Computed values

As measured, Sr2WO5 (Pna21) has a band gap of 4.0 eV (powder, UV-vis diffuse reflectance). HSE06 gives the strontium tungsten oxide Sr₂WO₅ (Pnma) a calculated lowest direct bandgap of 4.46 eV, a calculated density of 6.64 g/cc and an energy relative to competing phases of 10 meV per atom. r²SCAN predicts that the (101) surface of TiWFe2Os2Al2 (I-42d) (no spin) has a surface energy per unit area of 3.37 J m-2. DD-r2SCANH gives K27Li5Si32 (P1) a calculated energy gap of 2.77 eV. r2SCAN+U predicts that the barium copper oxide BaCu₂O₄ (Fmmm) has a calculated density of 4.98 g/cc and an energy relative to competing phases of 5 meV per atom. r²SCAN gives FeCo7Cu2Te2 (P-3m1) an E_form of 0.00 eV per atom. PBEsol gives Mo₂Co₃Si Laves phase an E_form of -0.37 eV per atom. r²SCAN predicts that ThSi2-type BaGe₂ (elements: metals) (remark: another defect is cheaper) has an E_form of the lowest-energy stoichiometric antisite pair of 4.75 eV. r²SCAN gives Mn3Nb8O16 (Pmna) (species: O2) an energy released on O₂ uptake of 7.71 eV per molecule and a gravimetric O₂ uptake in the first step of 6.9 %. r2SCAN+U+rVV10 gives SrV2F12 (C2/c) (no spin) an E_form of -3.11 eV per atom. r2SCANh gives CuZn₇Al₇SnP₈S₈ (R3m) a calculated energy gap including spin-orbit interaction of 1.81 eV, a calculated density of 3.43 g/cc and an energy relative to competing phases of 22 meV per atom. LDA gives PaPd₆Bi intermetallic (P4/mmm) an E_form of -0.54 eV per atom. HSE06 gives the nickel manganese fluoride NiMnF₈ (Pmmn) a calculated energy gap of 2.95 eV. r²SCAN predicts that YTi₃₆Si₁₇N₁₈ (P6̄m2) has a magnetic moment per atom of 0.00 Bohr magnetons per atom. DD-r2SCANH with spin-orbit coupling predicts that Be4TeSe3 (Pmn21) has an excess of the smallest direct bandgap over the fundamental bandgap at the DD-r2SCANH level of 0.03 eV. r2SCAN+U+rVV10 gives Cu₉O₈(O₂) (P1̄) a modulus of rigidity of 48 GPa and an elastic modulus of 129 GPa. HSEsol predicts that BaSrSi₂P₄ (I4̄) has a magnetic moment per atom of 0.00 Bohr magnetons per atom. r²SCAN predicts that the bismuth iridium sulfide BiIrS (P2₁3) has an average volume per atom of 19.7 Å³ per atom. r2SCAN+rVV10 gives the (110) surface of Ca₂Ir intermetallic (Fm3̄m) a work function Φ of 2.81 eV. r²SCAN predicts that ScTaW2C4 (Pnnm) has a modulus of rigidity of 230 GPa and an elastic modulus of 559 GPa. r2SCAN+U gives Y₁₁W₁₂SbO₄₈ (Cm) an average volume per atom of 13.0 Å³ per atom. r2SCAN+U predicts that CsNaMnAs₂O₆ (P2₁/c) has a modulus of rigidity of 8 GPa and an elastic modulus of 23 GPa. HSE06+D3 gives YZnAsS (P3m1) a calculated energy gap of 1.58 eV. HSE06 with spin-orbit coupling predicts that ordered Hg₀.₂₅Zn₀.₇₅Te (I4̄2m) has a calculated energy gap of 1.25 eV. As measured, RbPO3 (P21/c) has a formation enthalpy of -1237 kJ/mol (298.15 K, National Bureau of Standards evaluation of decomposition pressures). r2SCAN+rVV10 gives RbPO₃ (Cmcm) an E_form of -2.41 eV per atom.